Calculated properties

| compound | space group | system | measured | theory | theoretical min. direct gap [eV] |
|---|---|---|---|---|---|
| ScGa2AlO6 | Cm, #8 | (100) in-plane biaxial strain of +1.5% | - | GGA-PBE | 2.650 |
| YSiGeTaO8 | I-4m2, #119 | - | - | HSE | 5.249 |
| cubic zirconium(IV) oxide | Fm-3m, #225 | pressurized to 2.5 GPa | ZrO2 (monoclinic, P21/c) at ambient pressure: smallest direct gap = 5.3 eV (electron energy loss spectroscopy) | GW (G₀W₀@LDA) | 5.268 |
| NaCuTe | P4/nmm | - | - | DFT-LDA | 0.731 |